Simulation summary

- GeSe2 (germanium diselenide) (Fdd2): r2SCAN+rVV10 compression modulus 21 GPa
- LiMgPO4 (lithium magnesium phosphate) (Pnma): r2SCAN0 computed E_gap 9.0 eV
- NaLiP2O6 (C2): DFT-HSE06 computed Eg (direct) 7.23 eV, density 2.25 g/cm³, ΔE vs. competing phases 48 meV per atom
- CsHg2AuI6 (P1): DFT-HSE06 computed E_gap 2.6 eV
- Ra3TiS5 (I4/mcm): r2SCAN+rVV10 density 5.59 g/cm³, ΔE vs. competing phases -14 meV per atom, crystal binding energy relative to isolated atoms 4.97 eV/atom
- ScVO4 (scandium vanadate) (Cmcm): DFT-HSE06 computed Eg (direct) 4.64 eV; vs experiment: ScVO4 (I41/amd): optical gap = 3.49 eV (77 K, lowest band of the luminescence excitation spectrum)
- RbLiZn3S4 (I-4m2): HSEsol magnetic moment per atom 0.0 Bohr magnetons per atom
- Si2(CN2)N2 (Pc), no spin: DFT-r2SCAN average volume per atom 13 Å³/atom
- NaTaCl6 (sodium tantalum chloride) (P312): r2SCAN+rVV10 ΔEf -1.8 eV/atom; vs experiment: NaTaCl6 (phase not stated): formation enthalpy = -1288.6 kJ/mol (single crystal, 298 K)
- Lu2AsO2 (I4/mmm), no spin: DFT-r2SCAN average volume per atom 17 Å³/atom
- LaNbO4 (I41/amd): DFT-HSE06 computed Eg (direct) 5.84 eV; vs experiment: LaNbO4 (monoclinic fergusonite, C2/c): band gap = 4.35 eV (powder, UV-vis diffuse reflectance)
- CsKTa2S6 (P3m1): r2SCAN+rVV10 ΔEf -1.3 eV/atom